Computed values

Calculations on (NH₄)₂(I₂)I₂ (C2/m, no. 12) with r²SCAN+rVV10 yield a mean atomic volume of 20.3 A^3/atom.

Calculations on AgFe(SO₄)₂ (C2/m, no. 12) with r²SCAN+U yield a magnetic moment per atom of 0.00 μ_B/atom.

Calculations on potassium disulfate (K₂S₂O₇) (P1, no. 1) with PBE yield a mass per unit volume of 2.16 g/cm3 and an E_coh of 4.36 eV atom⁻¹. Experimentally, K2S2O7 (C2/c) has a density of 2.512 g/cm³ (298 K).

Calculations on BaBeGe₂Te₆ (P1, no. 1) with r²SCAN+rVV10 yield a mean atomic volume of 32.0 A^3/atom.

With r²SCAN+rVV10, we obtain for NaNb₃Se₆ (P-62m, no. 189) a mean atomic volume of 25.5 A^3/atom.

With r2SCAN, we obtain for La₂Cu₂In (P4/mbm, no. 127) (species: Si) a reaction exothermicity with solid silicon of 1.52 eV atom⁻¹ and a relative mass increase Δm/m0 for the first Si uptake step of 5.4 %.

With PBE, we obtain for Ni2SiO4 (Fd-3m) an incompressibility of 197 GPa. Measurements on it find a bulk modulus of 214 GPa (spinel (γ), 298 K, isothermal, K0' set to 4.0, X-ray diffraction).

Calculations on CrZrF₆ (I4/mmm, no. 139) with r²SCAN+rVV10 yield a mean atomic volume of 17.2 A^3/atom.

With HSE06+D3, we obtain for zircon-type europium(III) arsenate a calculated band gap of 3.73 eV.

With PBE, we obtain for beryllium carbonate (BeCO₃) (Pna2₁, no. 33) a mean atomic volume of 11.0 A^3/atom.

With r²SCAN+rVV10, we obtain for Ba₂Mn₃As₃F (P4/nmm, no. 129) a largest local moment of 3.95 Bohr magnetons and a magnetization of 0.00 T.

With r²SCAN+U, we obtain for Cu₂Mn₃O₈ (C2/m, no. 12) a mean atomic volume of 10.1 A^3/atom. When it is measured, the volume is 10.04 Å³/atom (diffraction).

Calculations on Li₃AsSe₃ (R3m, no. 160) with HSEsol yield a formation energy per atom of -0.92 eV atom⁻¹.

With HSEsol, we obtain for AgCu₃Cl₄ (I-42m, no. 121) a mean atomic volume of 20.6 A^3/atom.

Calculations on La2U2O9 (P-3m1) with r2SCAN yield a mass per unit volume of 8.22 g/cm3 and an E_coh of 6.92 eV atom⁻¹.

Calculations on LaRhP (I4₁md, no. 109) with r2SCAN yield a mismatch between the occupied Rh d states and those of Cu of 0.60 eV.

Calculations on cesium copper tribromide (CsCuBr₃) (Pm-3m, no. 221) with r2SCAN yield a mass per unit volume of 5.11 g/cm3, a decomposition energy ΔEd (compound minus competing phases) of 38 meV atom⁻¹, an E_coh of 2.79 eV atom⁻¹ and a density of states at the Fermi level of 0.35 per eV per atom.

Calculations on chalcopyrite cadmium silicon phosphide with HSEsol yield a magnetic moment per atom of 0.00 μ_B/atom.

Calculations on UNiAs (P63/mmc) with r2SCAN yield a mass per unit volume of 11.06 g/cm3, a decomposition energy ΔEd (compound minus competing phases) of -1 meV atom⁻¹, an E_coh of 5.14 eV atom⁻¹ and a density of states at the Fermi level of 0.98 per eV per atom.

Calculations on CsTlTe₂ (I-4m2, no. 119) with r²SCAN+rVV10 yield a mass per unit volume of 6.04 g/cm3, a decomposition energy ΔEd (compound minus competing phases) of 59 meV atom⁻¹ and an E_coh of 2.68 eV atom⁻¹.

Calculations on PtSnBr6 (R3) with rev-vdW-DF2 yield a magnetic moment per atom of 0.00 μ_B/atom.

With r²SCAN+rVV10, we obtain for Hf₅Sn₂Sb₂ (Cmcm, no. 63) a mean atomic volume of 21.4 A^3/atom.

Calculations on RbAu2Br7 (C2/c) with r²SCAN+rVV10 yield a calculated band gap of 0.66 eV.

With r2SCAN, we obtain for MgRhCuIn (F-43m, no. 216) a mass per unit volume of 8.10 g/cm3, an E_coh of 3.69 eV atom⁻¹ and a density of states at the Fermi level of 0.41 per eV per atom.

With r2SCAN, we obtain for EuAuSi (P-6m2, no. 187) a formation energy per atom of -0.76 eV atom⁻¹.

With r2SCAN, we obtain for NaCrH₄ (P2₁/c, no. 14) a mass per unit volume of 2.28 g/cm3, a decomposition energy ΔEd (compound minus competing phases) of 42 meV atom⁻¹ and an E_coh of 2.42 eV atom⁻¹.

Calculations on LiMnSnO4 (Imma) with r²SCAN+U yield a mean atomic volume of 11.6 A^3/atom.

With HSE06, we obtain for Na2SnBr6 (P-31m) a calculated direct band gap of 2.73 eV.

With r2SCAN, we obtain for MnFeBe₄ (P-3m1, no. 164) a mass per unit volume of 4.54 g/cm3, a decomposition energy ΔEd (compound minus competing phases) of -5 meV atom⁻¹, an E_coh of 4.09 eV atom⁻¹ and a density of states at the Fermi level of 0.26 per eV per atom.

Calculations on YNi₃Sn₂ (P-62m, no. 189) with r2SCAN yield a mean atomic volume of 17.3 A^3/atom.

Calculations on alpha-BiBO with HSE06 yield a calculated band gap of 4.88 eV. Measurements on BiB3O6 (C2) find a band gap of 4.55 eV (single crystal).

Calculations on KLiZnO₂ (C2/m, no. 12) with the RPA on the volume (on PBEsol's orbitals) yield a RPA equilibrium volume of 12.86 A^3/atom.